{"formula": "PbMgS₂", "sg": "I4̄2d", "xc": "HSE06 hybrid DFT", "cell parameter a [angstrom]": 6.253, "cell length c [angstrom]": 11.62, "density ρ [g/cm^3]": 4.321, "mean NN distance [angstrom]": 2.560}
{"formula": "Ba₂SrO₃", "sg": "Immm", "case": "Immm configuration", "xc": "HSE06 hybrid DFT", "cell parameter a [angstrom]": 3.812, "b [angstrom]": 5.411, "cell length c [angstrom]": 11.53, "density ρ [g/cm^3]": 5.728, "mean NN distance [angstrom]": 2.654}
{"formula": "MgLa₂NbO₆", "sg": "R3̄", "xc": "r2SCAN meta-GGA", "cell parameter a [angstrom]": 5.749, "cell length c [angstrom]": 13.29, "density ρ [g/cm^3]": 6.433, "mean NN distance [angstrom]": 2.113}
{"formula": "LaY₃Co₂In₂", "sg": "Cm", "case": "biaxially strained by -1% in the (001) plane", "xc": "r2SCAN meta-GGA", "cell parameter a [angstrom]": 14.84, "b [angstrom]": 3.687, "cell length c [angstrom]": 7.111, "density ρ [g/cm^3]": 6.434, "mean NN distance [angstrom]": 2.636, "shortest La–neighbor distance in the first coordination shell [angstrom]": 2.489}
{"formula": "Cs₂CuAuCl₆", "sg": "I4/mmm", "xc": "DFT (PBEsol)", "cell parameter a [angstrom]": 7.096, "cell length c [angstrom]": 10.69, "density ρ [g/cm^3]": 4.558, "mean NN distance [angstrom]": 2.550}
{"formula": "VS₂ (vanadium disulfide)", "sg": "P4₂/mnm", "xc": "r2SCAN meta-GGA", "cell parameter a [angstrom]": 5.702, "cell length c [angstrom]": 3.201, "density ρ [g/cm^3]": 3.671, "mean NN distance [angstrom]": 2.291, "shortest S–neighbor distance in the first coordination shell [angstrom]": 2.291, "largest S–ligand distance in the first coordination shell [angstrom]": 2.393}
{"formula": "C₁₈H₁₀Cl₂O₂S₂", "sg": "P1̄", "case": "-1.2% uniaxial strain parallel to [100]", "observed": "C18H10Cl2O2S2 (P-1): a = 3.861, b = 8.825, c = 11.232 Å (single crystal, 130 K, single-crystal X-ray diffraction, on the paper's own axes)", "xc": "r²SCAN+D3(BJ)", "cell parameter a [angstrom]": 3.779, "b [angstrom]": 8.772, "cell length c [angstrom]": 11.25, "density ρ [g/cm^3]": 1.761, "mean NN distance [angstrom]": 1.266, "shortest H–neighbor distance in the first coordination shell [angstrom]": 1.080}
{"formula": "SrNiH₆", "sg": "R3̄m", "xc": "HSE06 hybrid DFT", "cell parameter a [angstrom]": 4.700, "cell length c [angstrom]": 11.80, "density ρ [g/cm^3]": 3.362, "mean NN distance [angstrom]": 1.624}